Experimentally, Fe3Ge (Pm-3m) has an ordered moment of 2.2 μB (for Fe, by magnetisation measurements). According to r²SCAN, Fe3Ge in Fm-3m, no. 225 has a density of states within about 0.4 eV of the Fermi energy of 0.724 states/eV per atom, a spin polarisation near the Fermi level of -43.94 % and a largest on-site spin moment of 2.599 Bohr magnetons.
At the r²SCAN level, a Lu dopant on a Cd site (Lu_Cd) in cadmium oxide in Fm-3m, no. 225 (substituted fraction x = 1/16) shows a density of states within about 0.4 eV of the Fermi energy of 0.038 states/eV per atom.
At the SCAN level, RuRhPt2Al4 in P4mm, no. 99 shows a density of states within about 0.4 eV of the Fermi energy of 0.258 states/eV per atom.
According to HSE, a neutral Ge antisite on the Si site (Ge_Si) in ordered Mn5Ge1.5Si1.5 in P-62m, no. 189 (supercell size: 32 atoms) has a density of states within about 0.4 eV of the Fermi energy of 0.325 states/eV per atom, a spin polarisation near the Fermi level of -37.19 %, a cell spin magnetic moment of 64.78 Bohr magnetons and a largest on-site spin moment of 3.732 Bohr magnetons.
According to optB88-vdW, a neutral Ti antisite on the Zr site (Ti_Zr) (site 1 of 2) in Zr4Ti3N7 in P-1, no. 2 (supercell size: 28 atoms) has a density of states within about 0.4 eV of the Fermi energy of 0.409 states/eV per atom.
According to rVV10, SnSi4CGe4 in I-4m2, no. 119 has a density of states within about 0.4 eV of the Fermi energy of 0.157 states/eV per atom.
At the AM05 level, an In dopant on a Si site (In_Si) (site 3 of 5) in Ge2Si5C in P3m1, no. 156 (substituted fraction x = 1/20) shows a density of states within about 0.4 eV of the Fermi energy of 0.138 states/eV per atom.
According to r2SCAN+SOC, a neutral As antisite on the Ga site (As_Ga) (site 1 of 2) in In2Ga2N3As in Cm, no. 8 (supercell size: 32 atoms) has a density of states within about 0.4 eV of the Fermi energy of 0.112 states/eV per atom.
At the HSE level, a Pb dopant on a Nb site (Pb_Nb) (5-fold site) in BaNb4O6 in P4/mmm, no. 123 (substituted fraction x = 1/16) shows a density of states within about 0.4 eV of the Fermi energy of 0.145 states/eV per atom.
At the DFT-LDA level, CaCd3O4 in P4/mmm, no. 123 (remark: doubtful: the average over energy may be far from the value at the Fermi level itself, and can even change the other way) shows a density of states within about 0.4 eV of the Fermi energy of 0.170 states/eV per atom.
At the BEEF-vdW level, a neutral Co vacancy in Zr4CoGa in P4/mcc (24-atom cell) shows a density of states within about 0.4 eV of the Fermi energy of 1.318 states/eV per atom.
According to BEEF-vdW, Zr4V3Fe3W2 in R-3m, no. 166 has a density of states within about 0.4 eV of the Fermi energy of 1.201 states/eV per atom, a spin polarisation near the Fermi level of 0.72 % and a largest on-site spin moment of 1.773 Bohr magnetons.